Simulation summary

With PBEsol+SOC, we obtain for hexagonal Pb3CoSc3Ge2 in #189 a net spin moment of 0.08 μB/atom.
With r²SCAN, we obtain for SrPtNi4 in P-6m2 a net spin moment of 0.44 μB/atom.
With MVS, we obtain for tetragonal Fe2WNb3 in #123 (spins ferromagnetic) a net spin moment of 0.49 μB/atom.
With r²SCAN, we obtain for orthorhombic PtNi in #38 (-0.5% uniaxial strain along [001]) a net spin moment of 0.63 μB/atom. When unstrained Ni0.5Pt0.5 (alloy, Fm-3m) is measured, the saturation moment per atom is 0.22 μB (average moment per atom).
Calculations on Ru2Co3PtAl6 in P4/mmm with MN15-L yield a net spin moment of 0.06 μB/atom.
With r²SCAN, we obtain for tetragonal Ni2Pt4PdMnFe4 in #99 a net spin moment of 1.66 μB/atom.
Calculations on tetragonal Ni5CrP in #123 with PBEsol yield a net spin moment of 0.43 μB/atom.
With MS-B86bl, we obtain for tetragonal GaRuMn2 in #123 (on the lattice of Mn2FeGa) a net spin moment of 1.70 μB/atom. In the lab, GaRuMn2 (C1b, F-43m) shows a saturation moment per atom of 0.1 μB (cubic film).
Calculations on rhombohedral MnCr3Se8 in #166 (-3% biaxial strain in the (0001) plane) with HSE06 yield a net spin moment of 0.85 μB/atom.
With PBEsol, we obtain for MnIr7 in I4/mmm a net spin moment of 0.00 μB/atom.
Calculations on FeCo4Sn5 in P4/mmm with LDA yield a net spin moment of 0.36 μB/atom.
Calculations on tetragonal MgEuSb in #139 with PBEsol yield a net spin moment of 2.33 μB/atom.